{"formula": "trigonal Mn2SnF6", "sg": "P-31m", "case": "(11-20)-oriented surface, film 5.5 angstroms in thickness", "xc": "r2SCAN+rVV10", "maximum atom-resolved spin moment [μ_B]": 4.286}
{"formula": "monoclinic TiTaO4", "sg": "P21/c", "case": "(0 0 1)-oriented surface, film 10.1 angstroms in thickness", "xc": "HSE06 hybrid DFT", "maximum atom-resolved spin moment [μ_B]": 0.721}
{"formula": "cubic MnAgCuAl", "sg": "F-43m", "xc": "r2SCAN meta-GGA", "maximum atom-resolved spin moment [μ_B]": 3.762}
{"formula": "trigonal InCdTiCl6", "sg": "P312", "xc": "r2SCAN+rVV10", "maximum atom-resolved spin moment [μ_B]": 0.875}
{"formula": "2H-silver aluminate", "case": "ruthenium dopant on a silver site, substituted fraction x = 1/8", "xc": "r2SCAN meta-GGA", "remark": "doubtful", "maximum atom-resolved spin moment [μ_B]": 1.864}
{"formula": "hexagonal Co3NiCu2", "sg": "P-6m2", "case": "(11-20)-oriented surface, film 4.9 angstroms in thickness", "xc": "HISS", "maximum atom-resolved spin moment [μ_B]": 1.994}
{"formula": "L12 Fe3Ga", "sg": "Pm-3m", "xc": "HSE12", "maximum atom-resolved spin moment [μ_B]": 3.120, "lab value": "Fe3Ga (Fm-3m): ordered moment 2.5 μB (for Fe)"}
{"formula": "Fe5CoNi4", "case": "(110) film, about 8 Å thick ({310} on the underlying tetragonal axes)", "xc": "HSE06 hybrid DFT", "maximum atom-resolved spin moment [μ_B]": 3.360}
{"formula": "monoclinic RbCrCl3", "sg": "C2/c", "case": "(1 1 0)-oriented surface, film 12.0 angstroms in thickness", "xc": "DFT (PBEsol)", "remark": "not the ground state", "maximum atom-resolved spin moment [μ_B]": 3.477}
{"formula": "rhombohedral Rb2MnHgCl6", "sg": "R-3", "xc": "DFT (PBEsol)", "remark": "not the ground state", "maximum atom-resolved spin moment [μ_B]": 4.317}
{"formula": "CaMg6VO8", "sg": "P4/mmm", "xc": "SCAN+rVV10", "maximum atom-resolved spin moment [μ_B]": 2.585}
{"formula": "tetragonal uranium oxysulfide (UOS)", "sg": "P4/nmm", "xc": "PBEsol+U+SOC", "maximum atom-resolved spin moment [μ_B]": 1.600, "largest absolute orbital contribution to an atom's magnetic moment [μ_B]": 3.428, "lab value": "ordered moment 2 μB (PbFCl type, for U)"}
{"formula": "tetragonal FeGaAl", "sg": "I4mm", "case": "neutral aluminum on the iron site, supercell of 27 atoms", "xc": "AM05", "maximum atom-resolved spin moment [μ_B]": 0.276}
{"formula": "monoclinic Mg4NiO5", "sg": "C2/m", "case": "(1 0 0)-oriented surface, film 17.1 angstroms in thickness", "xc": "HSE06 hybrid DFT", "maximum atom-resolved spin moment [μ_B]": 1.728}
{"formula": "Pb2CoTeO6", "sg": "C2/m", "xc": "r2SCAN+rVV10", "maximum atom-resolved spin moment [μ_B]": 2.629, "lab value": "Pb2CoTeO6 (P21/c): ordered moment 2.43 μB (for Co, at 5 K, by neutron diffraction, on a powder)"}
{"formula": "tetragonal Zr2MnPt9", "sg": "P4/mmm", "case": "neutral nitrogen in an interstitial position, supercell of 24 atoms", "xc": "r2SCAN+rVV10", "remark": "doubtful: the result may have an error that comes from the set-up or the analysis", "maximum atom-resolved spin moment [μ_B]": 3.808}
{"formula": "monoclinic Rb2PuO2Cl4", "sg": "C2/m", "xc": "r2SCAN meta-GGA", "maximum atom-resolved spin moment [μ_B]": 1.622}
{"formula": "trigonal Li3CeSb2", "sg": "P-3m1", "xc": "PBEsol+SOC", "maximum atom-resolved spin moment [μ_B]": 0.811, "largest absolute orbital contribution to an atom's magnetic moment [μ_B]": 0.715}
{"formula": "MnAuCuAl", "sg": "F-43m", "xc": "AM05", "maximum atom-resolved spin moment [μ_B]": 3.641}
{"formula": "Ca3MnN3", "sg": "Cmcm", "xc": "DFT (PBEsol)", "maximum atom-resolved spin moment [μ_B]": 1.363}
{"formula": "β-cristobalite silica", "sg": "I-42d", "case": "rhenium dopant on a silicon site, substituted fraction x = 1/16", "xc": "HSE06 hybrid DFT", "remark": "doubtful: two programs disagree under PBEsol", "maximum atom-resolved spin moment [μ_B]": 0.544}
{"formula": "triclinic copper(II) tantalate (CuTa2O6)", "sg": "P-1", "case": "(0 0 1)-oriented surface, film 17.8 angstroms in thickness", "xc": "r2SCAN+D3(BJ)-ATM", "remark": "not the ground state", "maximum atom-resolved spin moment [μ_B]": 0.705}
{"formula": "monoclinic Ni4ZnO5", "sg": "C2/m", "xc": "r2SCAN meta-GGA", "remark": "not the ground state", "maximum atom-resolved spin moment [μ_B]": 1.690}
{"formula": "CuZn2P2O8", "sg": "P-1", "case": "(001) surface, 6.1 Å film", "xc": "r2SCAN+D3(BJ)", "maximum atom-resolved spin moment [μ_B]": 0.686}